First-principles data

Task: estimate the r²SCAN result for a neutral N monovacancy (V_N) in C1 N1 Ta4 (space group P-3m1) (24 atoms/cell).
Answer: density of states within about 0.4 eV of the Fermi level 0.475 states/eV per atom

Q: What does HSE06@PBE give for a two-dimensional (2D) nanosheet of Hf2 S5 Se1 Zr1 (space group Cm) (N = 2 layers)?
A: The ionization potential is 6.6 eV.

Task: estimate the r2SCAN+D3(BJ) result for Hf2SSe2Te (space group P3m1).
Answer: formation energy -1.5 eV/atom

Q: What does r²SCAN give for Au2GaSn2Sb (space group P-4m2) (remark: doubtful)?
A: The density of states within about 0.4 eV of the Fermi level is 0.457 states/eV per atom.

Q: What does SevenNet-l3i5 (machine-learned potential) give for Cl1 Eu4 F7 (space group P-43m)?
A: The bulk modulus is 60 GPa.

Task: estimate the RPBE result for a (11-20)-oriented surface of Ag1 Co1 (space group P-6m2) (film 5.4 angstroms in thickness).
Answer: work function 3.8 eV

Task: estimate the revPBE+D3(BJ) result for a neutral S monovacancy (V_S) in S1 Se2 Zn3 (space group P3m1) (24-atom cell, μ_i = μ_i(pure element)) (remark: doubtful: it includes the strain energy of another functional's geometry).
Answer: formation energy 4.2 eV

Q: What does GGA-PBEsol give for C1 Si5 (space group I-4m2)?
A: The lattice constant a is 3.573 Å, the lattice constant c is 15.42 Å, the density is 2.572 g/cm³, the mean distance to the nearest neighbour is 2.162 Å and the shortest distance between two atoms other than H is 2.038 Å.

Q: What does r²SCAN give for Ga substituting for Sb in pyrite-type PtSb2 (space group Pa-3) (1 in 32)?
A: The lattice constant a is 6.495 Å, the mean distance from the doped site to its 4 nearest neighbours is 2.673 Å and the change in volume per atom is -0.435 %.

Q: What does PBE+D3(BJ) give for a two-dimensional (2D) nanosheet of Mo1 S4 Ta1 (space group Pm) (N = 2 layers)?
A: The work function is 5.9 eV.

Q: What does PBE0@PBE give for the (100) surface of Zn3S2Se (space group Imm2) (5.8 Å film)?
A: The theoretical band gap is 4.1 eV.

Q: What does GGA-PBE give for a sheet of SnSe2?
A: The electron affinity is 5.3 eV.

Q: What does GGA-PBE give for Al1 B2 Ba1 O7 Sc1 (space group R3)?
A: The formation energy is -2.9 eV/atom.

Q: What does GGA-PBEsol give for Al1 Ga2 In1 Sb4 (space group Cm)?
A: The mean distance from In to its 4 nearest neighbours is 2.789 Å and the mean distance from Al to its 4 nearest neighbours is 2.673 Å.

Q: What does RPBE give for α-GeSe?
A: The theoretical smallest direct gap is 0.938 eV.
Experimentally, it has a smallest direct gap of 1.15 eV (single crystal, room-temperature absorption).

Task: estimate the PET-MAD-S 1.6 (machine-learned potential) result for delta′-NbN (space group P63/mmc).
Answer: volume 11 Å³/atom
Measurements on it find a volume of 10.55 Å³/atom (diffraction).

Task: estimate the r²SCAN result for Mn substituting for W (site 2 of 2) in NbW2Mo2C5 (space group P3m1) (1 in 8).
Answer: lattice constant a 2.926 Å, lattice constant c 14.15 Å, mean distance from the doped site to its 6 nearest neighbours 2.149 Å and change in volume per atom -1.029 %

Q: What does GGA-PBE give for a neutral O interstitial (O_i) in Mo1 N2 Ti1 (space group P-6m2) (36 atoms/cell)?
A: The largest shift of a host atom is 0.560 Å.

Q: What does vdW-DF-cx give for a (001)-oriented surface of MnP-type NiSi (film 11.1 angstroms in thickness) (remark: doubtful: it includes the strain energy of another functional's geometry)?
A: The surface energy is 2.3 J/m2.

Task: estimate the PW91 result for a (001)-oriented surface of Si6 Ta2 W1 (space group C222) (film 19.6 angstroms in thickness).
Answer: work function 4.1 eV

Q: What does GGA-PBEsol give for Pd1 Pt1 Te4 (space group P21/c)?
A: The shear modulus (Hill average) is 28.06 GPa, the Young's modulus (Hill average) is 76.82 GPa, the Poisson's ratio (Hill average) is 0.369, the longitudinal speed of sound in a polycrystal is 3.781 km/s, the transverse speed of sound in a polycrystal is 1.723 km/s and the elastic Debye temperature is 201.1 K.

Task: estimate the GGA-PBE result for S substituting for N (site 4 of 6) in In5AlN6 (space group P3m1) (1 in 24) (remark: doubtful).
Answer: substitution energy 0.0 eV

Q: What does GGA-PBEsol give for a (100)-oriented surface of Cr1 Nb1 O4 (space group I-4m2) (film 7.7 angstroms in thickness)?
A: The surface energy is 0.8 J/m2.

Task: estimate the r²SCAN result for a neutral Y vacancy in YSc3Al2N6 (space group P3m1) (48-atom cell) (remark: doubtful: the moment doesn't fit the electron count, so bands are partly filled on this k-mesh).
Answer: net spin moment of the cell 1.13 μB and largest spin moment on one atom 0.186 μB

Q: What does LDA give for Sn on the As site (Sn_As) in As1 Ga1 In1 Sb1 (space group R3m) (+1.5% biaxial strain in the (0001) plane (indexed on the ordered cell), 1 in 7)?
A: The substitution energy is 0.3 eV.

Task: estimate the GGA-PBEsol result for a (100)-oriented surface of Co1 Ge1 Ni1 Si1 (space group P21) (film 13.5 angstroms in thickness).
Answer: mean distance to the nearest neighbour 2.289 Å, distance between the film's outermost nuclei 12.98 Å and shortest distance between two atoms 2.185 Å

Q: What does SevenNet-l3i5+D3(BJ) (machine-learned potential) give for a neutral C antisite on the Si site (C_Si) (site 1 of 3) in C5 Ge1 Si6 (space group P31m) (36-atom cell, μ_i = μ_i(pure element))?
A: The formation energy is 3.7 eV.

Q: What does SCAN give for Co2IrAl3 (space group P-3m1)?
A: The theoretical band gap is 0.0 eV.

Task: estimate the PET-OMat-S (machine-learned potential) result for Y on the Zr site (Y_Zr) in Hf1 O4 Zr1 (space group P-4m2) (1 in every 4 substituted).
Answer: substitution energy 2.0 eV

Q: What does LDA give for a two-dimensional (2D) nanosheet of P1 Te2 Ti1 Zr1 (space group R3m) (1 ML)?
A: The cleavage energy is 0.3 J/m2.

Task: estimate the GGA-PBE result for Mn1 O4 V1 (space group P21/c).
Answer: formation energy -2.0 eV/atom

Q: What does GGA-PBE give for Cs2 H1 I1 (space group P4/mbm)?
A: The theoretical band gap is 2.9 eV.